First-principles data

AlNbTiC [P6<sub>3</sub>mc] by optB88-vdW → volume 14 Å³/atom
ScAlO3 [R32], +0.75% biaxial strain in the (11-20) plane by MACE-MPA-0+D3(BJ) (machine-learned potential) → volume 10 Å³/atom; vs lab value: unstrained ScAlO3 (Pnma): volume 9.30 Å³/atom (diffraction)
WTiO<sub>5</sub> [Amm2], +1.5% biaxial strain in the (100) plane by MACE-MPA-0 (machine-learned potential) → volume 14 Å³/atom
ordered MoS<sub>0.75</sub>Te<sub>1.25</sub> [Pm], -1.5% biaxial strain in the (001) plane by PET-OMAD-S+D3(BJ) (machine-learned potential) → volume 20 Å³/atom